Computed values

Boltzmann equation in r2SCAN+U gives BaCr3O14P4 (P2_1/c) (temperature: 600) (remark: without scattering by spins) an average lattice thermal conductivity at 600 K (r2SCAN+U) of 1.07 W/mK, a lattice thermal conductivity along the least conductive direction at 600 K (BTE, r2SCAN+U) of 0.81 W/mK and a lattice thermal conductivity anisotropy κ_max/κ_min at 600 K (r2SCAN+U, BTE) of 1.58.

HSE06 hybrid DFT gives InS3Sc (I4_1/amd) a calculated direct band gap of 2.44 eV.

r2SCAN+DMFT at 600 K with a fixed double counting, paramagnetic, with an assumed rate for phonons gives LuMn6Sn6 (P6/mmm) a ρ(T = 600 K) calculated within DMFT of 226 μΩ-cm and a paramagnetic DMFT Seebeck coefficient at 600 K of -3 uV/K.

r2SCAN+rVV10 predicts that Ba2O9Ti5 (P4/mmm) has a calculated band gap of 0.00 eV.

r2SCAN, quasi-harmonic to first order predicts that CoFe8O16Zn3 (P-4m2) has a direction-averaged linear expansion coefficient αL(300 K) computed with the r2SCAN functional of 7.1 ppm/K, a mean linear CTE (300–1000 K, r2SCAN) of 8.5 ppm/K, a r2SCAN-calculated mean Grüneisen constant at 300 K of 1.24 and a (∂P/∂T)_V at 300 K (r2SCAN) of 3.80 MPa/K.

Meep, on r2SCAN gives Sc5Tc (C2/m) a dense-line contrast of the mask of 94.3 % and a mask's best-focus shift between two pitches of 14.1 nm.

r2SCAN+rVV10 predicts that a (310)-oriented surface of MgSe5Zn4 (I-4) has a surface energy γ of 0.67 J/m2.

r2SCAN meta-GGA gives the (100) surface of Mg3UN4 (I4/mmm) a valence band maximum below the vacuum level of 3.47 eV.

r2SCAN+rVV10 gives Pb3Tb14Se24 (C2) a static k value of 29.5.

In the lab, CoSbZr (F-43m) shows a Young's modulus of 207 GPa (sound velocities). r2SCAN meta-GGA predicts that half-Heusler CoSbZr (F-43m) has a modulus of rigidity of 86 GPa and an elastic modulus of 216 GPa.

r2SCAN+DMFT at 600 K with no U on the anions and a fixed double counting predicts that AsMn3 (Cmcm) has a daylight transmittance of a 10 nm film of the metal from dynamical mean-field theory of 25 %, a PM-phase bandgap Eg in the DMFT calculation of optical spectra of 0.0 eV, a ratio of DMFT to DFT optical spectral weight up to 0.5 eV of 67 %, an optical absorption coefficient α at λ = 5000 nm (DMFT) of 20.1 per μm, a 5000 nm optical reflectivity within DMFT of 78 % and an α_sol (flat surface, DMFT) of 43.5 %.

r2SCAN meta-GGA gives GeTiV6 (Pm-3) a modulus of rigidity of 67 GPa and an elastic modulus of 178 GPa.

r2SCAN+DMFT at 600 K with a fixed double counting, paramagnetic, with an assumed rate for phonons predicts that Co16Ge7Ta6 (Fm-3m) (remark: with mostly assumed scattering) has a ρ(T = 600 K) calculated within DMFT of 207 μΩ-cm and a paramagnetic DMFT Seebeck coefficient at 600 K of -12 uV/K.

r2SCAN, from the Fermi surface gives CoGa5Sc (P4/mmm) a direction-averaged plasma frequency of 4.74 eV.

HSE06 hybrid DFT gives AlCuSe4Sn (I-4) a frequency of the highest optical mode at Γ calculated with the HSE06 hybrid functional, neglecting LO–TO splitting of 352 cm⁻¹, an IR intensity of the strongest mode (HSE06) of 664 km/mol per formula unit, a summed intensity of all IR-active modes per unit volume with the HSE06 hybrid functional of 8.32 km/mol per Å³, a fraction of the total IR intensity in the strongest line (HSE06) of 45 % and a HSE06 frequency of the most intense IR mode of 349 cm⁻¹.

Boltzmann equation in r2SCAN predicts that BiInS2 (P2_1/m) has a ratio of coherence conductivity κc to total lattice thermal conductivity κL at 300 K (BTE with the r2SCAN functional) of 9.41 % and a r2SCAN average phonon linewidth-to-frequency ratio at 300 K of 3.8 %.

G₀W₀@PBEsol predicts that PRaRh (P2_13) (start: PBEsol) has a τe at 2 eV (G₀W₀, PBEsol starting point) of 9.0 fs, an electron inelastic mean free path at 2 eV (G0W0 on top of PBEsol) of 1.9 nm, a PBEsol+G0W0 quasiparticle lifetime of holes 2 eV below the Fermi level of 4.4 fs, a hole IMFP at 2 eV from PBEsol-based G0W0 of 0.4 nm and an electron inelastic mean free path at 5 eV (G0W0 on top of PBEsol) of 0.6 nm.

r2SCAN+rVV10 gives a (100)-oriented surface of Pt3RhSb8 (P2/m) a workfunction of 4.77 eV.

r2SCAN meta-GGA predicts that a (001)-oriented surface of GeMn8 (Fmmm) has a surface energy γ of 1.36 J/m2.

perturbation theory (r2SCAN) predicts that Be2GeP4Sn (I-4) has a high-frequency dielectric constant used as input to AMSET of 9.7.

HSE06 hybrid DFT gives Al2Ca3O6 (I4/mmm) an a-axis lattice thermal conductivity at 300 K (BTE, HSE06) of 8.06 W/mK, a lattice thermal conductivity along the b axis at 300 K from the Boltzmann transport equation with HSE06 of 8.06 W/mK, a lattice thermal conductivity along the c axis at 300 K (BTE, HSE06) of 4.37 W/mK, a phonon MFP at 50% of cumulative κL at 300 K from the HSE06 Boltzmann transport equation of 4.8 nm, a HSE06-BTE average κ_lat at 300 K with no isotope scattering of 6.86 W/mK and a proportion of heat-carrying phonon scattering due to 4-phonon interactions at 300 K (Peierls-Boltzmann equation, HSE06 hybrid functional) of 13.3 %.

r2SCAN+rVV10 gives a (001)-oriented surface of In4MgNi (I4/mcm) (without spin polarization) a workfunction of 3.72 eV.

TASK predicts that BaO3Sn2 (C2/c) has a calculated band gap of 1.99 eV.

r2SCAN meta-GGA predicts that Ag2GeS3SeZn (Cm) has a modulus of rigidity of 20 GPa and an elastic modulus of 54 GPa.